First-principles data

Within hybrid DFT (HSE06), ordered Sn0.75Ge0.25O2 in Immm (-2.4% equibiaxial strain in (001)) is found to have a volume of 10.9 Å³ per atom. Within DFT (PBEsol), NaBiZr2O6 in C2/m (remark: doubtful) is found to have a hole mass (harmonic mean over directions) of 1.963 m_e. Within vdW-DF2, VWS3Se in R3m (lattice fixed to that of NbWS3Se) is found to have a computed band gap of 0.00 eV. SnGeIn2O5 in P3m1 was studied in r2SCAN+rVV10, where its computed smallest direct gap equals 0.627 eV. Within hybrid DFT (HSE06), InGaZnO4 in R3m ((11-20)-plane biaxial strain: +3%, cell clamped out of plane) is found to have a computed band gap of 2.59 eV. In the lab, unstrained InGaZnO4 (R-3m) shows a band gap of 3.5 eV (single crystal). BaLaMn2S5 in P4/mmm (+1.5% biaxial strain in the (001) plane) was studied in hybrid DFT (HSE06), where its largest spin moment on one atom equals 4.200 μB. Within PBEsol+D3(BJ), C5H4N2O2 in P21/m (remark: doubtful: it includes the strain energy of another functional's geometry) is found to have an energy of formation of -0.33 eV per atom. Within PET-OMat-S (machine-learned potential), LaCdGa in P63/mmc is found to have an elastic constant C44 of 34.08 GPa, a Poisson's ratio (Hill average) of 0.246, a longitudinal speed of sound in a polycrystal of 3.747 km/s, a transverse speed of sound in a polycrystal of 2.175 km/s and an elastic Debye temperature of 243.3 K. Within SCAN, cotunnite HfO2 (+2% strain applied along the [010] axis) is found to have a median energy of the optical transitions of 9.352 eV. Within DFT (r2SCAN), RuSi in P63/mmc is found to have an energy of formation of -0.40 eV per atom. As measured, RuSi (phase not stated) has a formation enthalpy of -84.5 kJ/mol (298 K). Within PET-OMAD-S (machine-learned potential), YSc2In2N5 in R3m (+2.25% strain applied along the [0001] axis) is found to have an energy relative to the unstrained cell of 5.629 meV/atom and a uniaxial stress, positive in tension of 6.543 GPa. LuZnPO in R-3m was studied in MACE-MPA-0 (machine-learned potential), where its shear modulus (Hill average) equals 53.34 GPa, its Young's modulus (Hill average) equals 137.8 GPa, its elastic constant C11 equals 190.0 GPa, its elastic constant C12 equals 75.60 GPa, its elastic constant C13 equals 65.40 GPa and its elastic constant C33 equals 197.2 GPa. Pb3SnSe2Te2 in P4/mmm (-1.5% strain applied along the [110] axis) was studied in GFN1-xTB (tight binding), where its volume equals 26.7 Å³ per atom. Within DD-r2SCANH, Cd2Al2Se3Te2 in P-3m1 (lattice fixed to that of Mg2Al2Se3Te2) is found to have a computed band gap of 1.90 eV. MnPbF6 in P-1 (lattice fixed to that of MnSnF6) was studied in DFT (r2SCAN), where its bulk modulus equals 18 GPa. Within r2SCAN+D4, CS14 in R-3m (under 1.5 GPa) is found to have a volume of 23.4 Å³ per atom. In experiments on CS14 (R-3m) at ambient pressure, the volume is 25.30 Å³/atom (diffraction). W5Si3 in I4/mcm (+1.6% equibiaxial strain in (110)) was studied in SevenNet-l3i5 (machine-learned potential), where its energy relative to the unstrained cell equals 8.757 meV/atom and its mean in-plane stress, positive in tension equals 5.884 GPa. Within PET-OMat-S (machine-learned potential), ordered Ge0.5Si3.5C in Cm is found to have a shear modulus (Hill average) of 74.79 GPa, a Young's modulus (Hill average) of 183.0 GPa, a Poisson's ratio (Hill average) of 0.223, a Vickers hardness (empirical estimate) of 11.29 GPa, a longitudinal speed of sound in a polycrystal of 8.370 km/s and a transverse speed of sound in a polycrystal of 4.997 km/s. V2CrGaO6 in R3 was studied in PET-OMat-S (machine-learned potential), where its bulk modulus equals 196 GPa. Within PBEsol+D3, K2SI3Br3 in Fmm2 (+2.4% equibiaxial strain in (001)) (remark: doubtful) is found to have a hole mass (harmonic mean over directions) of 0.825 m_e. TiAl2 in Pmmn (+0.75% equibiaxial strain in (001)) was studied in DFT (r2SCAN), where its computed band gap equals 0.00 eV. MoTaS4 in Pmmn was studied in mBEEF (remark: doubtful: it includes the strain energy of another functional's geometry), where its energy of formation equals -0.93 eV per atom. Si in P42/mnm was studied in DFT (LDA), where its volume equals 22.7 Å³ per atom. In experiments on Si (Fd-3m), the volume is 20.02 Å³/atom (diffraction). Within M08-HX, Cs3RbRhO4 in Cm (+5.4% shear strain between [010] and [100]) is found to have a net moment of 0.33 μB per atom.